{"formula": "GaAlO3(11-20) surface", "sg": "R3c", "case": "9.9 Å thin film", "xc": "PBEsol+D3", "electron affinity [eV]": 5.0}
{"formula": "AgIn(11-20) surface", "sg": "P-6m2", "case": "7.9 Å thin film", "xc": "GGA-PBEsol", "E_vac − EF [eV]": 4.1}
{"formula": "GeSb2S2Te2", "sg": "R3m", "case": "isolated sheet, 1-layer slab", "xc": "HSE06", "calculated VBM–CBM gap [eV]": 1.2}
{"formula": "CeAs", "sg": "Fm-3m", "case": "neutral O_i center, 32-atom simulation cell, As-rich chemical potentials", "xc": "MACE-MPA-0 (machine-learned potential)", "ΔEf [eV]": -3.7}
{"formula": "paracostibite CoSbS", "xc": "GGA-PBEsol", "V/N [Å³ per atom]": 16, "observed": "volume = 16.90 Å³/atom (diffraction)"}
{"formula": "Mg2Zn(10-10) surface", "sg": "P-62m", "case": "9.3 Å thin film", "xc": "GGA-PBE", "average nearest-neighbor distance [Å]": 2.801, "slab thickness d between the centres of the outermost atoms [Å]": 7.873, "minimum distance between any two atoms [Å]": 2.716}
{"formula": "cubic perovskite CsCdBr3", "sg": "Pm-3m", "xc": "HSE06", "calculated VBM–CBM gap [eV]": 2.0, "observed": "CsCdBr3 (P63/mmc): optical gap = 4.1 eV (experimental value quoted from earlier work)"}
{"formula": "3R-CaSi2", "sg": "R-3m", "case": "As_Si center, sublattice concentration 1/32", "xc": "PBEsol+D3(BJ)", "remark": "doubtful: it includes the strain energy of another functional's geometry", "substitution energy E_sub [eV]": -0.2}
{"formula": "Sb4S3Se3", "sg": "Pmc21", "case": "isolated sheet, 2L", "xc": "rev-vdW-DF2", "remark": "doubtful", "ionization energy [eV]": 5.5}
{"formula": "Ga3AlN4", "sg": "Amm2", "case": "neutral Vac_N center (next to 4 Ga), 32-site supercell", "xc": "HSE06", "remark": "doubtful", "calculated maximum gap around the Fermi energy [eV]": 2.796, "total spin moment per cell [μ_B]": 0.000, "highest spin moment of any atom [μ_B]": 0.000, "observed": "Al0.25Ga0.75N (alloy, amorphous): optical gap = 4.1 eV (film, from transmission cutoff near 300 nm, UV-visible transmission)"}
{"formula": "Zr3CN", "sg": "R3c", "case": "F_C center, sublattice concentration 1/6", "xc": "r²SCAN", "a-axis lattice constant [Å]": 5.707, "c-axis length [Å]": 15.94, "average distance from the dopant site to its 6 nearest neighbors [Å]": 2.400, "ΔV_atom/V_atom [%]": 0.196}
{"formula": "Au3Bi(0 0 1) surface", "sg": "Pmmn", "case": "12.3 Å thin film", "xc": "revPBE", "remark": "doubtful", "density of states N(E) averaged over approximately EF ± 0.2 eV [states/eV per atom]": 0.369}